{"compound": "CsKAs2O4", "space_group": "#5", "method": "DFT (r2SCAN)", "formation enthalpy [eV per atom]": -1.6}
{"compound": "rock-salt CaSe", "space_group": "#225", "method": "PET-OMAD-S (machine-learned potential)", "Voigt–Reuss–Hill shear modulus [GPa]": 32.33, "Young's modulus E in the Hill approximation [GPa]": 79.14, "elastic stiffness coefficient c11 [GPa]": 111.2, "elastic stiffness coefficient c12 [GPa]": 16.01, "elastic stiffness coefficient c44 [GPa]": 24.83, "highest Gamma-point phonon wavenumber of the calculated cell [cm^-1]": 191.7}
{"compound": "AuNiP", "space_group": "#129", "method": "WC", "remark": "doubtful: it includes the strain energy of another functional's geometry", "formation enthalpy [eV per atom]": -0.1}
{"compound": "SrCaSb4", "space_group": "#2", "system": "(001) in-plane biaxial strain of +1%", "method": "AM05", "remark": "doubtful", "D(E) averaged from about 0.4 eV below to about 0.4 eV above EF [states/eV per atom]": 0.315}
{"compound": "LiYSSe", "space_group": "R3m", "method": "PBEsol+D3(BJ)+SOC", "remark": "without LO-TO splitting", "highest phonon wavenumber at q = 0 (without LO–TO splitting) [cm^-1]": 307}
{"compound": "Li6AsO5I", "space_group": "#216", "method": "vdW-DF2", "Voigt–Reuss–Hill shear modulus [GPa]": 34.01, "Young's modulus E in the Hill approximation [GPa]": 84.16, "elastic stiffness coefficient c11 [GPa]": 94.16, "elastic stiffness coefficient c12 [GPa]": 32.96, "elastic stiffness coefficient c44 [GPa]": 36.50}
{"compound": "ZrTiRu", "space_group": "#107", "method": "PET-OMat-S (machine-learned potential)", "atomic volume [A^3/atom]": 17}
{"compound": "Rb2NaRhI6", "space_group": "#164", "method": "r²SCAN+D3(BJ)", "hole effective mass (harmonic mean over directions) [m0]": 0.987, "highest Gamma-point phonon wavenumber of the calculated cell [cm^-1]": 205.8}
{"compound": "Sr2Au2ZnSi5", "space_group": "#38", "system": "+1% strain applied along the [100] axis", "method": "DFT (PBEsol)", "remark": "without LO-TO splitting", "highest phonon wavenumber at q = 0 (without LO–TO splitting) [cm^-1]": 349}
{"compound": "paramontroseite VO2", "system": "(010) in-plane biaxial strain of +1.2%", "method": "SevenNet-0 (machine-learned potential)", "remark": "without LO-TO splitting", "highest phonon wavenumber at q = 0 (without LO–TO splitting) [cm^-1]": 681, "experiment": "unstrained VO2 (low-temperature phase, P21/c): highest zone-centre phonon 710 cm⁻¹ (infrared-active, E perpendicular to a_m, infrared spectroscopy)"}
{"compound": "V2Al5Zn", "space_group": "#65", "method": "DFT (PBEsol)", "average nearest-neighbor distance around Zn (CN = 12) [Å]": 2.729}
{"compound": "ScBi2O4Br", "space_group": "#123", "method": "hybrid DFT (HSE06)", "computed E_gap [eV]": 2.6}
{"compound": "Ba4CuZn", "space_group": "#123", "method": "DFT (r2SCAN)", "D(E) averaged from about 0.2 eV below to about 0.2 eV above EF [states/eV per atom]": 1.065, "isotropically averaged Drude plasma energy [eV]": 3.248, "basal-plane Drude plasma energy ħω_p [eV]": 3.390, "intraband plasma energy for polarisation parallel to the c axis [eV]": 2.944, "mean ρ0 × λ over crystal directions [10⁻¹⁶ Ω m²]": 18.55, "ab-plane ρ × λ [10⁻¹⁶ Ω m²]": 16.35}
{"compound": "Li3VO4", "space_group": "#215", "method": "DFT (r2SCAN)", "atomic volume [A^3/atom]": 10, "experiment": "Li3VO4 (Pmn21): volume 10.65 Å³/atom (diffraction)"}
{"compound": "B1 InN", "method": "DFT (LDA)", "atomic volume [A^3/atom]": 12, "experiment": "InN (P63mc): volume 15.39 Å³/atom (diffraction)"}
{"compound": "NiGe2", "space_group": "#58", "method": "r²SCAN+rVV10", "formation enthalpy [eV per atom]": -0.1}